Formula; Symmetry; Case; Functional; Calculated band gap [eV]; experiment
Bi1 Ga1 O6 Te1; No. 149; -; RS-DDH; 4.03; band gap 3.49 eV (298 K, UV-vis diffuse reflectance)
ordered Sc0.5In0.5N; No. 59; -; OFR2; 1.90; -
Hg3 S2 Se1; No. 36; -; HSE06; 0.27; -
Ca2 Pb1 Sn3 Te6; No. 5; -; GW (G₀W₀@r2SCAN); 1.07; -
Bi1 O6 Pb1 Pt1; No. 149; +2.4% biaxial strain in the (0001) plane; HSE06; 0.00; -
Ba1 Cu2 Ge1 S3 Se1; No. 1; +2% biaxial strain in the (100) plane; HSE06; 2.04; -
ordered Ba0.5Ca0.5; No. 65; -; PBEsol; 0.00; -
rutile SnO2; No. 136; at 4.5 GPa; PBEsol; 1.15; SnO2 (rutile, P42/mnm) at ambient pressure: band gap 3.7 eV